{"formula": "Ca₃Pd₉B₂Sn", "sg": "P-3m1, trigonal", "xc": "r²SCAN", "lattice parameter along the a axis [Å]": 5.826, "length of lattice vector c [Å]": 9.095}
{"formula": "Y2Au2Hg3", "sg": "C2/m", "xc": "HSE12", "density of states N(E) averaged over approximately EF ± 0.4 eV [states/eV per atom]": 0.430}
{"formula": "Li₈SO₃", "sg": "Pm-3m, cubic", "xc": "optB88-vdW", "remark": "doubtful: the cell and its end members may not have kept one structure", "mixing energy relative to Li₂S and Li₂O in the Fm-3m structure [meV per atom]": 107.1}
{"formula": "Sr₄BiP₂", "sg": "I-42d, tetragonal", "case": "Sn substitutional on Bi, 12.5% Sn-doped", "xc": "LDA", "density of states N(E) averaged over approximately EF ± 0.4 eV [states/eV per atom]": 0.731}
{"formula": "Ca4YIn5", "sg": "P4/mmm", "case": "(110) surface, 8.0 Å film", "xc": "r²SCAN", "surface energy γ [J/m²]": 0.77}
{"formula": "Ca₃In₃Sn₂", "sg": "Cmcm, orthorhombic", "xc": "GGA-PBEsol", "calculated electronic band gap [eV]": 0.00}
{"formula": "Hf₃Nb₄C₂N₅", "sg": "P1, triclinic", "case": "Se substitutional on N (site 3 of 5), substituted fraction x = 1/10", "xc": "HSE", "remark": "doubtful: the cells may differ in a second way, such as a distortion that only some of them made, so their differences needn't come from the stated change", "density of states N(E) averaged over approximately EF ± 0.4 eV [states/eV per atom]": 0.213}
{"formula": "ordered Cd₀.₂₅Zn₀.₇₅O", "sg": "R-3m, rhombohedral", "case": "neutral Zn antisite on the Cd site, relative to the pure elements, supercell of 32 atoms", "xc": "r²SCAN", "ΔEf [eV]": -0.45}
{"formula": "GaAl4PAs4", "sg": "Imm2", "xc": "r²SCAN", "calculated min. direct gap [eV]": 1.889}
{"formula": "Cs₆AlSb₃", "sg": "P2₁/m, monoclinic", "case": "(010) surface, 9.7 Å slab", "xc": "r2SCAN+rVV10", "ionization potential [eV]": 2.20}
{"formula": "bismuth sulfide bromide", "sg": "P2₁/m, monoclinic", "case": "two-dimensional structure, 2 layers thick", "xc": "HSE06+D3", "calculated min. direct gap [eV]": 2.795, "observed": "BiSBr (Pnma): smallest direct gap 1.97 eV (nanostructure, diffuse reflectance)"}
{"formula": "TaCuZn₂", "sg": "P4/mmm, tetragonal", "xc": "GGA-PBEsol", "density of states N(E) averaged over approximately EF ± 0.2 eV [states/eV per atom]": 0.371, "Fermi-surface average of vF [10⁵ m/s]": 6.628, "GH [GPa]": 68.57, "Hill Young's modulus EH [GPa]": 179.2, "elastic constant C11 [GPa]": 253.3, "elastic constant C12 [GPa]": 100.3}
{"formula": "La₃Ti₂N₆", "case": "(101) surface slab, thickness: approx. 8 Å, indexing: ordered cell", "xc": "GGA-PBEsol", "density of states N(E) averaged over approximately EF ± 0.2 eV [states/eV per atom]": 0.318}
{"formula": "K₃F₂Br", "sg": "Immm, orthorhombic", "case": "(100) surface, 6.4 Å slab", "xc": "WC", "surface energy γ [J/m²]": 0.35}
{"formula": "vanadium(III) oxyfluoride", "sg": "P4₁2₁2, tetragonal", "case": "(001) surface, 9.1 Å slab", "xc": "GGA-PBEsol", "density of states N(E) averaged over approximately EF ± 0.2 eV [states/eV per atom]": 0.493, "spin polarisation near the Fermi level [%]": 100, "highest spin moment of any atom [Bohr magnetons]": 1.605}
{"formula": "TiTaAl₄", "sg": "I-4m2, tetragonal", "case": "neutral Ta vacancy, relative to the pure elements, supercell of 24 atoms", "xc": "TM", "remark": "doubtful: it includes the strain energy of another functional's geometry", "ΔEf [eV]": 1.29}